{"formula": "CdMg2Te4Zn", "sg": "Cm, No. 8", "case": "-1.5% [001] uniaxial strain", "xc": "DFT-HSE06", "a-axis length [Å]": 16.77, "unit cell dimension b [Å]": 4.551, "unit-cell edge length c [Å]": 7.725, "ρ [g/cc]": 4.676, "mean distance to the closest neighbouring atom [Å]": 2.732, "smallest first-neighbour distance of tellurium [Å]": 2.673}
{"formula": "Cd5OTe4", "sg": "I-4m2, No. 119", "case": "-2.4% [001] uniaxial strain", "xc": "GW (G0W0@r2SCAN)", "computed bandgap energy [eV]": 1.34}
{"formula": "WAl8", "sg": "I4/mmm", "case": "+2% biaxial strain in the (001) plane", "xc": "DFT (LDA)", "computed bandgap energy [eV]": 0.00}
{"formula": "Ga3LaNi", "sg": "I4mm, No. 107", "case": "[001] axis strained by +1.5%, remaining dimensions unchanged", "xc": "DFT-r2SCAN", "DOS near EF (about ±0.2 eV) [states/eV per atom]": 0.472, "strain energy Es [meV/atom]": 1.735, "axial stress under uniaxial loading (tensile positive) [GPa]": 2.142}
{"formula": "C7H4BrNO", "sg": "P2_1, No. 4", "case": "P = 4 GPa", "xc": "r2SCAN0", "computed minimum direct band gap [eV]": 4.238}
{"formula": "V2Pd3Pt3", "sg": "Fmmm", "xc": "DFT-PBEsol", "ΔEf [eV atom⁻¹]": -0.37}
{"formula": "V2ZrS4Te2", "sg": "P-3m1", "case": "on the lattice of Hf2ZrS4Te2", "xc": "r2SCAN+rVV10", "mean distance to the closest neighbouring atom [Å]": 2.549, "average distance from the V site to its 3 nearest neighbors [Å]": 2.377}
{"formula": "Pb8SSe7", "sg": "P-6m2", "xc": "DFT-HSE06", "computed minimum direct band gap [eV]": 1.688, "hole effective mass mh* harmonically averaged over directions [m0]": 0.253}
{"formula": "AgTi", "sg": "Pm-3m, No. 221", "xc": "DFT-r2SCAN", "V/N [Å^3/atom]": 17.5, "experiment": "AgTi (P4/mmm): volume 17.17 Å³/atom (diffraction)"}
{"formula": "CdI3", "sg": "C2, No. 5", "case": "+0.8% isotropic strain within the (100) plane", "xc": "DFT-HSE06", "threshold energy for strong absorption (10 per micrometer) [eV]": 3.113, "spectral reflectance at 589 nm [%]": 15.60, "RI at 589 nm": 2.306, "extinction coefficient at 589 nm": 0.000, "RI at 193 nm": 1.898, "extinction coefficient at 193 nm": 0.591}
{"formula": "TiAl3-type InPd3", "xc": "AM05", "DOS near EF (about ±0.2 eV) [states/eV per atom]": 0.423, "mean Fermi velocity ⟨vF⟩ [10⁵ m/s]": 6.192}
{"formula": "Al4N5Sc", "sg": "Immm, No. 71", "case": "-3.6% isotropic strain within the (001) plane", "xc": "DFT-HSE06", "computed bandgap energy [eV]": 2.62, "experiment": "Sc0.20Al0.80N (wurtzite, P63mc): band gap 5.4 eV (film, optical absorption)"}
{"formula": "AlHf2N5TiW", "sg": "Imm2, No. 44", "case": "-2% [010] uniaxial strain", "xc": "DFT-PBEsol", "V/N [Å^3/atom]": 10.0}
{"formula": "Cs3H6Rh", "sg": "Fm-3m, No. 225", "xc": "DFT-r2SCAN", "V/N [Å^3/atom]": 18.9}
{"formula": "MgPb4SSe4", "sg": "I4/m, No. 87", "case": "P = 6 GPa", "xc": "DFT-HSE06", "relative volume change [%]": -9.013}
{"formula": "InRh2V2", "sg": "I4/mmm, No. 139", "xc": "DFT-r2SCAN", "ΔEf [eV atom⁻¹]": -0.43}
{"formula": "NiSiV", "sg": "P-62m, No. 189", "xc": "SevenNet-l3i5 (machine-learned potential)", "remark": "not the ground state", "V/N [Å^3/atom]": 12.2}
{"formula": "Ga2Se3", "sg": "P6_1, No. 169", "xc": "DFT-PBEsol", "average electron effective mass [m0]": 0.12}
{"formula": "MnRuP", "sg": "P-62m", "xc": "DFT-PBEsol", "remark": "not the ground state; without LO-TO splitting", "highest optical phonon frequency at Γ [cm^-1]": 424}
{"formula": "WCo7", "sg": "Fm-3m", "case": "+1% biaxial strain in the (001) plane", "xc": "DFT-HSE06", "computed bandgap energy [eV]": 0.00}
{"formula": "CrLi2NaO4", "sg": "I-42m, No. 121", "case": "P = 10 GPa", "xc": "DFT-r2SCAN", "DOS near EF (about ±0.2 eV) [states/eV per atom]": 0.340, "spin polarisation in the vicinity of the Fermi level [%]": 100, "highest spin moment of any atom [μB]": 1.005}
{"formula": "Ca3PbSe4", "sg": "Imma, No. 74", "xc": "DFT-r2SCAN", "hole effective mass mh* harmonically averaged over directions [m0]": 0.210, "ΔE relative to the P4/mmm configuration [meV/atom]": 0.070}
{"formula": "AsBaRu", "sg": "P4/nmm, No. 129", "xc": "HSE06+D3(BJ)", "ΔEf [eV atom⁻¹]": -0.80}
{"formula": "Ca2O6RuY", "sg": "C2/m, No. 12", "xc": "DFT-r2SCAN", "remark": "not the ground state", "V/N [Å^3/atom]": 13.0}
{"formula": "AuCl3", "sg": "P2_1/c, No. 14", "xc": "HSE06+D3", "V/N [Å^3/atom]": 28.5, "experiment": "volume 26.81 Å³/atom (diffraction)"}
{"formula": "Sn2Ta", "sg": "P6_422, No. 181", "xc": "vdW-DF-cx", "computed bandgap energy [eV]": 0.00}
{"formula": "C28H18P6", "sg": "P-1, No. 2", "xc": "N12-SX", "computed minimum direct band gap [eV]": 1.916}
{"formula": "AlBMn", "sg": "C2/m, No. 12", "case": "+1.2% isotropic strain within the (001) plane", "xc": "DFT-r2SCAN", "V/N [Å^3/atom]": 10.4}
{"formula": "CoFeZn2Zr8", "sg": "I4/mmm, No. 139", "xc": "DFT-r2SCAN", "ΔEf [eV atom⁻¹]": -0.17}
{"formula": "MgP2Sn2", "sg": "Cmc2_1, No. 36", "xc": "PET-MAD-S 1.6 (machine-learned potential)", "V/N [Å^3/atom]": 25.1}
{"formula": "Al2MnV", "sg": "P4/mmm, No. 123", "xc": "DFT-PBEsol", "V/N [Å^3/atom]": 13.4}
{"formula": "Cl5Sb", "sg": "P6_3/mmc, No. 194", "case": "P = 1 GPa", "xc": "vdW-DF-cx", "average electron effective mass [m0]": 0.42}